{"compound": "Cr2IrN", "space_group": "P-3m1", "method": "r2SCAN meta-GGA", "largest atomic magnetic moment [μ_B]": 1.89, "saturation magnetization [T]": 0.00, "absolute value of the spin polarization at E_F [%]": 0.0, "energy change from FM to the most stable non-FM ordering [meV per magnetic atom]": -233}
{"compound": "Li3EuCu5", "space_group": "R32, No. 155", "method": "r2SCAN meta-GGA", "largest atomic magnetic moment [μ_B]": 6.71, "saturation magnetization [T]": 0.00, "absolute value of the spin polarization at E_F [%]": 0.0, "energy change from FM to the most stable non-FM ordering [meV per magnetic atom]": -1}
{"compound": "NaGdO2", "space_group": "R-3m, No. 166", "method": "r2SCAN meta-GGA", "largest atomic magnetic moment [μ_B]": 6.86, "saturation magnetization [T]": 0.00, "energy change from FM to the most stable non-FM ordering [meV per magnetic atom]": -4.9}
{"compound": "NiAuO2", "space_group": "P63/mmc, No. 194", "method": "r2SCAN meta-GGA", "largest atomic magnetic moment [μ_B]": 1.13, "saturation magnetization [T]": 0.26, "absolute value of the spin polarization at E_F [%]": 96, "energy change from FM to the most stable non-FM ordering [meV per magnetic atom]": 4}
{"compound": "sodium manganese(III) oxide", "space_group": "I-42d, No. 122", "method": "r2SCAN+U", "largest atomic magnetic moment [μ_B]": 3.15, "saturation magnetization [T]": 0.00, "energy change from FM to the most stable non-FM ordering [meV per magnetic atom]": -43.6, "measured": "NaMnO2 (C2/m): ordered moment 2.92 μB (for Mn, neutron powder diffraction)"}
{"compound": "Rb6Mn7F20", "space_group": "C2/m, No. 12", "method": "r2SCAN+U", "largest atomic magnetic moment [μ_B]": 4.26, "saturation magnetization [T]": 0.00, "energy change from FM to the most stable non-FM ordering [meV per magnetic atom]": -26}
{"compound": "vacancy-ordered double perovskite cesium hexabromotungstate(IV)", "space_group": "Fm-3m, No. 225", "method": "DFT (PBE)", "largest atomic magnetic moment [μ_B]": 1.29, "saturation magnetization [T]": 0.07, "absolute value of the spin polarization at E_F [%]": 100, "energy change from FM to the most stable non-FM ordering [meV per magnetic atom]": 26}
{"compound": "MoO2F", "space_group": "Cmcm, No. 63", "method": "r2SCAN+rVV10", "largest atomic magnetic moment [μ_B]": 0.32, "saturation magnetization [T]": 0.00, "energy change from FM to the most stable non-FM ordering [meV per magnetic atom]": -100}
{"compound": "Mn2(BO3)(CO3)", "space_group": "P-1", "method": "r2SCAN meta-GGA", "largest atomic magnetic moment [μ_B]": 4.15, "saturation magnetization [T]": 0.00, "energy change from FM to the most stable non-FM ordering [meV per magnetic atom]": -6.6}
{"compound": "Hf6CoGa2", "space_group": "P-62m, No. 189", "method": "r2SCAN meta-GGA", "largest atomic magnetic moment [μ_B]": 0.08, "saturation magnetization [T]": 0.02, "absolute value of the spin polarization at E_F [%]": 12, "energy change from FM to the most stable non-FM ordering [meV per magnetic atom]": 1}
{"compound": "Ta2Nb3Te10", "space_group": "P-3m1, No. 164", "method": "r2SCAN+D4", "largest atomic magnetic moment [μ_B]": 0.41, "saturation magnetization [T]": 0.02, "absolute value of the spin polarization at E_F [%]": 17, "energy change from FM to the most stable non-FM ordering [meV per magnetic atom]": 1.9}
{"compound": "VMnFe2", "space_group": "Fm-3m", "method": "DFT (PBE)", "largest atomic magnetic moment [μ_B]": 2.23, "saturation magnetization [T]": 1.08, "absolute value of the spin polarization at E_F [%]": 28, "energy change from FM to the most stable non-FM ordering [meV per magnetic atom]": 25.2}